First-principles data

Compound, Space group, Case, Theory, Remark, Result, expt.
WPt2Al, P4/mmm, on the lattice of WRh2Al, GGA-PBEsol, -, mean nearest-neighbor separation 2.602 angstrom; mean distance between the platinum site and the 12 closest atoms 2.701 angstrom, -
SrCa2O3, P-3m1, -, HSE06, -, calculated electronic band gap 4.96 eV, -
tetragonal Cu₂ZrCa, "P4/mmm, #123", lattice parameters set to CaZrIr₂ values, r²SCAN, doubtful, "mean carrier speed at the Fermi energy 3.404 10⁵ m/s; bare c-axis plasma frequency ωp,c 2.557 eV; out-of-plane (c-axis) ρλ product 26.81 10⁻¹⁶ Ω m²", -
trigonal ordered PtSe₁.₂Te₀.₈, "P3m1, #156", at p = 0.5 GPa, optB88-vdW, -, average DOS within approximately ±0.4 eV of the Fermi level 0.334 states/eV per atom, -
tetragonal Ca₄AsSeSCl, "I4̄m2, #119", -, LDA, -, volume per atom 23.7 A^3/atom, -
Li2InAlSeS3, P1, -, GGA-PBEsol, -, E_form -1.08 eV atom⁻¹, -
In2Al2PSb3, P-4m2, -, LDA, -, effective mass of electrons 0.05 m₀, -
tetragonal AuNb₇, "P4/mmm, #123", at p = 16 GPa, GGA-PBEsol, -, lowest ω_opt(Γ) (< 0 if imaginary) 105.4 1/cm, -
Ni2SiO4, Fd-3m, -1.5% biaxial strain in the (111) plane, GGA-PBEsol, -, volume per atom 9.1 A^3/atom, "unstrained Ni2SiO4 (Fd-3m): volume = 9.30 Å³/atom (296 K, diffraction)"
orthorhombic GeSi₃C₃Sn, "Amm2, #38", -, PET-OMat-S (machine-learned potential), -, polycrystalline shear modulus in the Voigt-Reuss-Hill approximation 88.16 GPa; aggregate Young's modulus Y (VRH) 216.1 GPa; ν_VRH 0.226; HV (empirical estimate) 13.31 GPa; longitudinal wave speed cL in a polycrystal 7.411 km s⁻¹; transverse wave speed cT in a polycrystalline solid 4.411 km s⁻¹, -
tetragonal AlInTi₂C, "P4/mmm, #123", -, MS2, doubtful: it includes the strain energy of another functional's geometry, E_form -0.37 eV atom⁻¹, -
CsLiSO4, F-43m, -, AM05, -, ν_VRH 0.281; longitudinal wave speed cL in a polycrystal 4.397 km s⁻¹; transverse wave speed cT in a polycrystalline solid 2.427 km s⁻¹; θD from the mean sound velocity 311.4 K, -
SrCaZn4Bi4, C2/m, -, GGA-PBEsol, -, volume per atom 27.6 A^3/atom, -
Li3Sb, Fm-3m, -, RPA@r²SCAN, doubtful: it includes the strain energy of another functional's geometry, E_form -0.74 eV atom⁻¹, -
rhombohedral Cd₃Mg₂Se₃Te₂, "R3m, #160", -, HSE06, -, volume per atom 30.5 A^3/atom, -
cubic V₂RbCsN₄, "F4̄3m, #216", -, r²SCAN, -, calculated electronic band gap 0.78 eV, -